| Compound | Space group | System | lab value | Theory | Remark | Result |
|---|---|---|---|---|---|---|
| TiCrSi4 | P2, #3 | - | - | DFT-PBE | - | highest spin moment of any atom 0.000 μB |
| Ti3VO8 | C2/m, #12 | +3% [010] uniaxial strain | - | DFT-PBE | - | highest spin moment of any atom 0.795 μB |
| SbMnSe3 | C2/m, #12 | - | - | rev-vdW-DF2 | - | highest spin moment of any atom 2.731 μB |
| hexagonal Gd2O2S | P-3m1, #164 | - | ordered moment = 6.78 μB (powder, for Gd, 1.8 K, magnetisation plateau above 12 T) | DFT-PBEsol | - | highest spin moment of any atom 6.777 μB |
| Pb2FeTaO6 | Pmm2, #25 | biaxially strained by +2% in the (010) plane, cell otherwise fixed | unstrained Pb2FeTaO6 (alloy, R3m): ordered moment = 3.08 μB (for Fe, 10 K, neutron powder diffraction) | rSCAN | not the ground state | highest spin moment of any atom 4.111 μB |
| MnP-type FeP | Pnma | +1.12% shear strain between [010] and [001] | unstrained FeP (MnP type, Pnma): ordered moment = 0.41 μB (for Fe, double helix) | DFT-PBEsol | - | highest spin moment of any atom 0.593 μB; strain-induced change in total energy 0.712 meV atom⁻¹; tangential stress 1.832 GPa |
| Cd4Mn2Se3Te3 | Pm, #6 | - | - | RPBE | - | highest spin moment of any atom 4.236 μB |
| CaEuAl8 | Cmmm | - | - | DFT-PBE | - | highest spin moment of any atom 6.543 μB |
| spinel ZnCr2O4 | - | (001) biaxial strain, ε = +2.4% | - | DFT-PBEsol | not the ground state | highest spin moment of any atom 2.396 μB; strain-induced change in total energy 9.087 meV atom⁻¹; mean in-plane normal stress in the tension-positive convention 5.919 GPa |
| BaGdAgTe3 | Cmcm, #63 | - | - | PBE+U | - | highest spin moment of any atom 6.880 μB |
| LiCrTiO4 | Imma | - | - | DFT-r2SCAN | - | highest spin moment of any atom 2.820 μB |
| rhombohedral BiFeO3 | R3c | +2.4% biaxial strain in the (0001) plane | unstrained BiFeO3 (R3c): ordered moment = 3.8 μB (for Fe, approximate) | mBJ | - | highest spin moment of any atom 4.001 μB |
| CrSBr | Pmmn, #59 | pressurized to 2 GPa | CrSBr (orthorhombic FeOCl-type, Pmmn) at ambient pressure: ordered moment = 3.09 μB (for Cr, 1.8 K, neutron powder diffraction) | HSEsol | - | highest spin moment of any atom 3.084 μB |
| VMoCrNi9 | R3m, #160 | - | - | DFT-PBE | - | highest spin moment of any atom 2.440 μB |
| MnTe | P6_3/mmc, #194 | (11-20) biaxial strain, ε = +2% | MnTe (P63/mmc): ordered moment = 4.62 μB (for Mn, at 2 K, by neutron diffraction, on a single crystal) | DFT-r2SCAN | - | highest spin moment of any atom 4.045 μB |
| LiMnO2 | P2/c | +4.5% shear strain between [001] and [010] | LiMnO2 (Pmmn): ordered moment = 3.69 μB (for Mn, at 11 K, by neutron diffraction, on a powder) | DFT-PBE | - | highest spin moment of any atom 3.442 μB; strain-induced change in total energy 3.491 meV atom⁻¹; tangential stress 2.634 GPa |
| Sr3NiSi2O8 | C2/c | - | - | DFT-r2SCAN | - | highest spin moment of any atom 1.730 μB |
| Gd3Si2O8Br | Ima2, #46 | - | - | PBE+U | - | highest spin moment of any atom 6.840 μB |
| MnPSe3 | C2/m, #12 | lattice parameters set to MnPS3 values | unstrained MnPSe3 (layered rhombohedral, R-3): ordered moment = 4.666 μB (powder, for Mn, 15 K, neutron magnetic PDF) | DFT-HSE06 | - | highest spin moment of any atom 4.361 μB |
| VFe6Ge6 | P6/mmm, #191 | - | - | DFT-PBE | - | highest spin moment of any atom 1.950 μB |
| MnS | I-4m2, #119 | biaxially strained by +2% in the (001) plane, cell otherwise fixed | unstrained MnS (α, Fm-3m): ordered moment = 5 μB (for Mn, 4.2 K) | DFT-PBEsol | - | highest spin moment of any atom 3.845 μB; strain-induced change in total energy 5.166 meV atom⁻¹; mean in-plane normal stress in the tension-positive convention 2.474 GPa |
| orthorhombic CrVO4 | - | - | ordered moment = 2.1 μB (CrVO4 type, for Cr, neutron diffraction) | r²SCAN+rVV10 | not the ground state | highest spin moment of any atom 2.785 μB |
| VF2 | P42/mnm | +1% biaxial strain in the (001) plane, other dimensions held | - | r²SCAN0 | - | highest spin moment of any atom 2.739 μB |
| Zr3Co3Ge2Si | P-6, #174 | - | - | DFT-r2SCAN | doubtful | highest spin moment of any atom 1.136 μB |
| Bi2FeAlO6 | P4/mmm, #123 | pressurized to 3 GPa | - | DFT-PBE | doubtful | highest spin moment of any atom 2.270 μB |
| Eu3GaO | Pm-3m | +3% uniaxial strain along [111] | - | PBE+SOC | - | highest spin moment of any atom 6.697 μB |
| Cu3FeNi2O6 | C2/m, #12 | - | - | DFT-r2SCAN | - | highest spin moment of any atom 3.960 μB |
| Mg3Mn2O6 | R-3c, #167 | - | - | PBE+U | - | highest spin moment of any atom 4.530 μB |
| CrTaNbC3 | Amm2 | spins ferromagnetic | - | DFT-r2SCAN | - | highest spin moment of any atom 2.385 μB |
| AgMnVO5 | Pmn2_1, #31 | - | - | PBE+U | - | highest spin moment of any atom 3.720 μB |
| NaNdS2 | R-3m, #166 | (0001) biaxial strain, ε = +0.5% | - | r²SCAN0+D4 | - | highest spin moment of any atom 2.990 μB |
| Mn3Cd3O8 | C2/m, #12 | - | - | DFT-PBEsol | - | highest spin moment of any atom 3.596 μB |